Simulation summary

Compound	Symmetry	Case	Functional	Remark	Result	experiment
δ-niobium(III) nitride	-	-	DFT-r2SCAN	-	shear modulus of a randomly oriented polycrystal 131 GPa; Young's modulus of a randomly oriented polycrystal 347 GPa; polycrystalline Poisson's ratio ν 0.323; elastic modulus C11 703 GPa; elastic modulus C12 137 GPa; elastic modulus C13 137 GPa	shear modulus = 165 GPa (Voigt average of elastic constants measured by neutron scattering), Young's modulus = 400 GPa (sound velocity), Poisson's ratio = 0.26 (sound velocity), C11 = 608 GPa (295 K, neutron scattering), C12 = 134 GPa (295 K, neutron scattering)
NaCl-type barium monotelluride	-	-	PBE0	-	formation energy -2.09 eV atom⁻¹	formation enthalpy = -269.6 kJ/mol, or -1.397 eV/atom
CrB	Cmcm	-	HSEsol	-	formation energy -0.20 eV atom⁻¹	formation enthalpy = -78.9 kJ/mol (orthorhombic, 298 K)
Fe4O5	Cmcm	-	revPBE	-	average volume per atom 10.2 Å³ per atom	volume = 9.94 Å³/atom (diffraction)
CeNi2Al3	P6/mmm	-	vdW-DF-cx	-	spin moment at the Ce site 0.00 Bohr magnetons	-
Sr-åkermanite (distrontium magnesium disilicate)	-	-	DFT-PBE	-	calculated direct gap Eg^dir 4.79 eV	-
Sr2SnSe5	P21212	-	r2SCAN+D4	-	calculated direct gap Eg^dir 1.39 eV	-
gray arsenic	-	-	revPBE	it relaxed far from the starting structure; from a calculation that gave no moduli	elastic modulus C11 61.9 GPa; elastic modulus C12 10.8 GPa; elastic modulus C13 0.0 GPa; elastic modulus C33 -0.1 GPa; elastic modulus C44 0.2 GPa; elastic modulus C66 25.5 GPa	C11 = 123.6 GPa (α-As), C12 = 30.3 GPa (single crystal, ultrasonic pulse echo), C13 = 64.3 GPa (single crystal, ultrasonic pulse echo), C33 = 59.1 GPa (α-As), C44 = 22.57 GPa (295 K, quoted from Pace et al.), C66 = 50 GPa (single crystal, ultrasonic pulse echo)
rutile tin(IV) oxide	P42/mnm	-	vdW-DF3-opt2	-	average volume per atom 12.3 Å³ per atom	volume = 11.92 Å³/atom (diffraction)
rock-salt lanthanum monotelluride	-	-	vdW-DF2	-	incompressibility 46 GPa	bulk modulus = 60.6 GPa
rock-salt TiN	Fm-3m	-	DFT-r2SCAN	-	cohesive energy 6.68 eV atom⁻¹	cohesive energy = 6.7 eV per atom (rock-salt)
KGaSnSe4	I222	-	DFT-PBEsol	-	cell length a 6.417 Å; unit-cell parameter b 8.159 Å; lattice parameter c 8.146 Å	-
Tl2CeP2S7	P21/c	-	DFT-PBE	-	net magnetization 0.04 Bohr magnetons per atom	-
NaCl-type sodium bromide	-	at the r2SCAN+rVV10 geometry	CAM-B3LYP	-	calculated band gap Eg 8.31 eV	band gap = 7.1 eV
monoclinic MoO2	P21/c	-	RPBE	-	cell length a 5.618 Å; unit-cell parameter b 4.926 Å; lattice parameter c 5.705 Å; β 120.26 °	a = 4.86, c = 2.79 Å (distorted rutile, rutile-type subcell of distorted structure, on the paper's own axes)
indium monoantimonide (InSb)	-	-	RPBE	-	incompressibility 32 GPa	bulk modulus = 46.6 GPa (300 K, from measured elastic constants)
dipotassium dimolybdate (K2Mo2O7)	P-1	-	r2SCAN+D4	-	average volume per atom 15.7 Å³ per atom	volume = 15.79 Å³/atom (diffraction)
RbAuI3	C2/m	on the r2SCAN+rVV10 structure	QSGW	-	calculated direct gap Eg^dir 1.63 eV	-
rock-salt TmTe	Fm-3m	4f electrons in the valence	PBE+U	-	incompressibility 37 GPa	bulk modulus = 46.5 GPa (298 K)
Ni2HfGa	Fm-3m	-	optB86b-vdW	-	cell length a 6.037 Å	a = 6.045 Å (diffraction)
KAg2SbS3	P-1	-	vdW-DF-cx	-	cell length a 6.660 Å; unit-cell parameter b 9.392 Å; lattice parameter c 10.751 Å; interaxial angle alpha 89.89 °; β 93.39 °; unit-cell parameter γ 91.32 °	-
Al2W3O12	Pbcn	-	BLYP	-	cell length a 12.972 Å; unit-cell parameter b 9.247 Å; lattice parameter c 9.320 Å	-
Co3O4	Fd-3m	-	DFT-HSE06	-	shear modulus of a randomly oriented polycrystal 97.6 GPa; Young's modulus of a randomly oriented polycrystal 257 GPa; polycrystalline Poisson's ratio ν 0.316; elastic modulus C11 326 GPa; elastic modulus C12 186 GPa; elastic modulus C13 186 GPa	shear modulus = 83.7 GPa (polycrystal, 295 K, resonant ultrasound spectroscopy), Young's modulus = 219 GPa (polycrystal, 295 K, resonant ultrasound spectroscopy), Poisson's ratio = 0.308 (polycrystal, 295 K, resonant ultrasound spectroscopy)
A15 Ti3Au	-	-	HSE06+D3	-	net magnetization 0.02 Bohr magnetons per atom	-
diiron arsenide (Fe2As)	P4/nmm	-	HSE06+D3	-	cell length a 3.668 Å; lattice parameter c 6.091 Å	a = 3.634, c = 5.985 Å (Cu2Sb type)
KBH4	P42/nmc	-	r2SCAN0	-	cell length a 4.671 Å; lattice parameter c 6.549 Å	a = 4.684, c = 6.571 Å (low-temperature tetragonal, below 197 K)
chalcopyrite silver aluminium diselenide	-	-	LAK	-	cell length a 6.130 Å; lattice parameter c 10.987 Å	a = 5.96 Å (chalcopyrite, 300 K)
Sn4As3	R-3m	-	RPBE	-	formation energy -0.02 eV atom⁻¹	-
alpha-calcium difluoride	-	-	rVV10	-	formation energy -4.13 eV atom⁻¹	formation enthalpy = -1219.6 kJ/mol (fluorite, 298 K)
spinel-type dipotassium tetracyanozincate	-	-	SCAN	-	cell length a 12.448 Å	a = 12.54 Å (spinel)
1T-zirconium disulphide	-	-	HSEsol	the highest of several in any direction	wavenumber of the LO mode at the zone centre 363 1/cm	-
CsGdHgSe3	Cmcm	-	vdW-DF-cx	-	cell length a 4.254 Å; unit-cell parameter b 15.776 Å; lattice parameter c 11.015 Å	a = 4.276, b = 15.877, c = 11.114 Å (153 K, diffraction, on the paper's own axes)